Calculations on La3V2O7 (I4/mmm) with AM05+SOC (remark: not the ground state; doubtful: differences from other cells or methods may come from unequal k-meshes, smearings or other settings) yield a largest on-site spin moment of 1.233 μ_B.

Calculations on Ba2LuRuO6 (Fm-3m) with HSE yield a largest on-site spin moment of 2.141 μ_B. Measurements on Ba2LuRuO6 (Fm-3m) find an ordered moment of 2.06 μB (powder, for Ru, neutron diffraction).